At the vdW-DF3-opt2 level, GaSbS4 (No. 10) shows a volume of 21.1 Å³ per atom. At the r2SCAN meta-GGA level, Mn2Pd5Zn (Pbam) shows a volume of 14.6 Å³ per atom. At the r2SCAN meta-GGA level, AcPt2In4 (Pnma) shows a volume of 22.9 Å³ per atom. At the r2SCAN meta-GGA level, Ca2Pd2Bi (No. 71) shows a volume of 23.5 Å³ per atom. According to r2SCAN+rVV10, ordered SiTe0.5S0.5 (No. 6) has a volume of 23.1 Å³ per atom. At the r2SCAN+U level, Ruddlesden-Popper K3Mn2F7 shows a volume of 15.7 Å³ per atom. At the r2SCAN meta-GGA level, ScSnO (No. 129) shows a volume of 17.5 Å³ per atom. According to r2SCAN+rVV10, Sn(SeO4)2 (C2/c) has a volume of 14.2 Å³ per atom. According to r2SCAN meta-GGA, Y5Pt3 (P63/mcm) has a volume of 23.9 Å³ per atom. At the r2SCAN meta-GGA level, defect chalcopyrite ZnIn2Se4 shows a volume of 27.5 Å³ per atom. As measured, it has a volume of 26.60 Å³/atom (diffraction). At the r2SCAN meta-GGA level, Ta3Ni2Si (No. 227) shows a volume of 14.3 Å³ per atom. At the HSE06 hybrid DFT level, Ca4ZrN4 (No. 2) shows a volume of 16.9 Å³ per atom. According to HSE06+D3, Ag2SnTeS2 (No. 36) has a volume of 26.1 Å³ per atom. At the r2SCAN meta-GGA level, MgPd6Tl (No. 225) shows a volume of 15.9 Å³ per atom. At the r2SCAN+rVV10 level, Sc3Pt2 (No. 127) shows a volume of 19.4 Å³ per atom. According to r2SCAN meta-GGA, ErNiRu (No. 74) has a volume of 16.0 Å³ per atom. At the HSE06 hybrid DFT level, ScAl3C3 (P63/mmc) shows a volume of 11.5 Å³ per atom. In the lab, it shows a volume of 11.68 Å³/atom (diffraction). At the r2SCAN+rVV10 level, Au2Sb (P-3m1) shows a volume of 21.7 Å³ per atom. According to r2SCAN meta-GGA, Nb2O5 (Cmmm) has a volume of 13.8 Å³ per atom. In the lab, Nb2O5 (C2/c) shows a volume of 11.91 Å³/atom (diffraction). At the r2SCAN+U level, NaCrW2O8 (P2/c) shows a volume of 11.6 Å³ per atom. At the r2SCAN meta-GGA level, MoTc (No. 221) shows a volume of 15.0 Å³ per atom. At the r2SCAN+rVV10 level, ordered HgSnSb1.5P0.5 (No. 5) shows a volume of 31.7 Å³ per atom. At the r2SCAN meta-GGA level, KCu2NbS4 (No. 40) shows a volume of 23.7 Å³ per atom. At the r2SCAN meta-GGA level, RuSb (Pnma) shows a volume of 18.5 Å³ per atom. When it is measured, the volume is 18.15 Å³/atom (diffraction). According to r2SCAN meta-GGA, Zr5Cu6 (No. 65) has a volume of 16.9 Å³ per atom. According to r2SCAN meta-GGA, Li8SiO6 (No. 185) has a volume of 8.9 Å³ per atom. Experimentally, it has a volume of 9.03 Å³/atom (diffraction). At the revTPSS level, Nb5Ga3 (No. 140) shows a volume of 16.5 Å³ per atom. When it is measured, the volume is 16.78 Å³/atom (diffraction). At the r2SCAN+D4 level, Si5Se6 (R-3m) shows a volume of 20.7 Å³ per atom. According to r2SCAN meta-GGA, GaSiO3 (No. 88) has a volume of 15.8 Å³ per atom. According to r2SCAN meta-GGA, Mg2RuSi2 (C2/m) has a volume of 16.8 Å³ per atom. At the r2SCAN+U level, Ni6GeO8 (No. 225) shows a volume of 9.7 Å³ per atom. At the HSE06+D3 level, CuAsSe2 (Pnma) shows a volume of 20.8 Å³ per atom.